Zr6SiGeO16 [C2], on the lattice of Zr6TiGeO16; PBE; avg. NN distance r_NN: 1.935 Å; mean bond length between the Si site and its 4 nearest neighbours: 1.684 Å
Ge2 Ni1 [Cmce]; SCAN; density of states N(E) averaged over approximately E_F ± 0.4 eV: 0.357 states/eV per atom
Al2 La1 O6 Ti1 [I-42m], under an applied pressure of 1.5 GPa; r²SCAN; V/N: 10 Å³ per atom
thortveitite-type In2Si2O7, under an applied pressure of 12 GPa; PET-OMat-S (machine-learned potential); V/N: 12 Å³ per atom [observed: In2Si2O7 (C2/m) at ambient pressure: volume 11.89 Å³/atom (300 K, diffraction)]
B1 NaI, biaxial ε_∥ = -0.5%, (111) plane; PBE; conduction-band effective mass: 0.28 m_0
double perovskite Sr2MgWO6 [I4/m]; PET-MAD-S 1.6 (machine-learned potential); V/N: 12 Å³ per atom
C1 Ge1 Si2 [I-42d], biaxial ε_∥ = +1%, (001) plane; r²SCAN; conduction-band effective mass: 0.26 m_0
Ge1 Sb2 Se1 Te3, two-dimensional crystal, both in-plane lattice constants changed by -2.4%; HSE06 (remark: doubtful: the step to a band edge, which was taken from another method's bands, may not hold here); calculated band gap: 0.8 eV
Al2 La1 O6 Y1 [I-42m]; HSE06; calculated band gap: 5.2 eV
rhombohedral Sb, uniaxial [1-100] strain of -0.75%; PBE (remark: doubtful); density of states N(E) averaged over approximately E_F ± 0.2 eV: 0.069 states/eV per atom
As2 O3 [P-3m1]; r²SCAN; calculated band gap: 1.0 eV [observed: As2 O3 (monoclinic, P21/c): band gap 4.0 eV]
I6 Li1 Na1 O16 [P-4]; PBE; V/N: 16 Å³ per atom
SbB5P6 [Amm2]; optB88-vdW; density of states N(E) averaged over approximately E_F ± 0.4 eV: 0.285 states/eV per atom
rutile TiO2, biaxial ε_∥ = -1.5%, (110) plane; TPSS; calculated band gap: 2.2 eV [observed: unstrained TiO2 (rutile, P42/mnm): band gap 3.0 eV]
Au1 Cu3 Mg2 [R-3m], biaxial ε_∥ = +1.5%, (0001) plane; r²SCAN; density of states N(E) averaged over approximately E_F ± 0.2 eV: 0.414 states/eV per atom
NiAs-type MoN [P63/mmc], at 10 GPa; PBE; V/N: 10 Å³ per atom [observed: MoN (P63mc) at ambient pressure: volume 10.01 Å³/atom (diffraction)]
C6 Sn1 [P6/mmm]; PBEsol (remark: doubtful: it relaxed to a cell whose proportions differ from the given one's by over 8%); V/N: 15 Å³ per atom
S2 Se2 Ti1 Zr1 [P3m1], biaxial ε_∥ = -3%, (0001) plane; PBE+D3(BJ); V/N: 20 Å³ per atom
Cu1 O1, two-dimensional crystal, keeping the SnO lattice; PBEsol (remark: doubtful); distance between the outermost atomic planes: 0.561 Å
ordered GeSe0.5Te0.5 [P21/m], under +2.4% shear between [010] and [100]; r2SCAN+rVV10; E_strain: 2.406 meV atom⁻¹; stress in shear: 1.242 GPa
Ti5S8 [C2/m], +1.2% biaxial strain in the (001) plane; GFN1-xTB (tight binding) (remark: doubtful: it relaxed to a cell whose proportions differ from the given one's by over 8%); density of states N(E) averaged over approximately E_F ± 0.4 eV: 1.565 states/eV per atom; E_strain: 2.631 meV atom⁻¹; mean biaxial stress (tension positive): 1.538 GPa
wolframite-type ZnWO4, biaxial ε_∥ = -0.5%, (001) plane; PBE (remark: doubtful); directional harmonic mean hole mass ⟨1/m_h*⟩⁻¹: 1.691 m_0
4H-Cu; GFN1-xTB (tight binding) (remark: without LO-TO splitting); highest-frequency Γ mode without LO–TO splitting: 149 cm⁻¹
SiSSe [P3m1], on the lattice of GeSSe; PET-OMat-S+D3(BJ) (machine-learned potential); elastic constant C44: 4.52 GPa
ordered Sc0.75In0.25N [P-43m], biaxial ε_∥ = -1%, (111) plane; PBE; V/N: 15 Å³ per atom
Ga3B3N4P2 [P3m1]; rev-vdW-DF2; density of states N(E) averaged over approximately E_F ± 0.4 eV: 0.233 states/eV per atom
Ag1 F6 Mn1 Rb2 [Fm-3m]; optB86b-vdW; net spin moment: 0.4 μB per atom
CsAgFCl [P4/mmm]; PBEsol; V/N: 29 Å³ per atom
Ge1 S8 Si2 Sn1 [P3]; MACE-MPA-0 (machine-learned potential); lowest zone-center optical phonon frequency (negative if imaginary): -154.9 cm⁻¹
Cl1 N1 Zr1, two-dimensional crystal, uniaxial strain ε_yy = +1.5%, y in-plane and ⊥ shortest lattice vector; PBEsol; E_strain: 1.474 meV atom⁻¹; in-plane uniaxial stress (+ tensile, − compressive): 1.877 N/m
3R-WS2, under an applied pressure of 3 GPa; PBE+D3(BJ); total (electronic + ionic) dielectric constant: 13
C1 Cr1 Fe1 N1 [P3m1], biaxial ε_∥ = -1.6%, (0001) plane; LDA; net spin moment: 0.5 μB per atom